Simulation summary

[rVV10] kawazulite (Bi2Te2Se), -1.5% uniaxial strain along [1-100] (remark: doubtful: the gap is so narrow that the bands may be crossed or inverted): computed Eg = 0.1 eV; vs experimental value: unstrained Bi2Te2Se (kawazulite, rhombohedral tetradymite-type, R-3m): band gap 0.3 eV (single crystal, 295 K, infrared reflectance with Kramers-Kronig analysis)
[PBEsol] Li2CdGeSe2S2 (P1, No. 1): computed Eg = 2.1 eV
[r2SCAN0] cinnabar-type mercuric telluride: computed Eg = 2.2 eV; vs experimental value: HgTe (phase not stated): band gap 0.0 eV (zero-gap material)
[LDA] Ti6HfNb2In3 (Cmmm), +2.4% biaxial strain in the (001) plane, other dimensions held: computed Eg = 0.0 eV
[r2SCANh] CsTlSiCl5Br (Imm2, No. 44): computed Eg = 4.0 eV
[r2SCAN] LiTiPtIn (F-43m, No. 216): computed Eg = 1.1 eV
[evGW@r2SCAN] scheelite-type YVO4 (I41/a): computed Eg = 5.8 eV; vs experimental value: YVO4 (I41/amd): band gap 3.8 eV
[evGW0@r2SCAN] Li2TlGaS4 (I-4, No. 82): computed Eg = 3.4 eV
[r2SCAN0] Ga4AlP5 (Imm2, No. 44), on the lattice of Ga4AlAs5: computed Eg = 2.9 eV
[mBJ] PdTeO3 (P21/m, No. 11): computed Eg = 1.1 eV
[evGW@r2SCAN] GeSi2 (P-3m1), +1% biaxial strain in the (0001) plane, other dimensions held: computed Eg = 1.1 eV
[PBEsol+DMFT] MnCo5Ni2 (I4/mmm, No. 139), on the lattice of MnCo5Pt2: computed Eg = 0.0 eV
[evGW0@r2SCAN] Cs2LiAlCl6 (Fm-3m, No. 225), at 0.5 GPa: computed Eg = 7.2 eV
[HSE06] Ga7Sb5As2 (R3m, No. 160), at 1 GPa: computed Eg = 0.2 eV
[WC] BaHfTe3 (R-3c): computed Eg = 0.0 eV
[HSE06] B4N3P (Cm), -0.5% biaxial strain in the (001) plane: computed Eg = 1.8 eV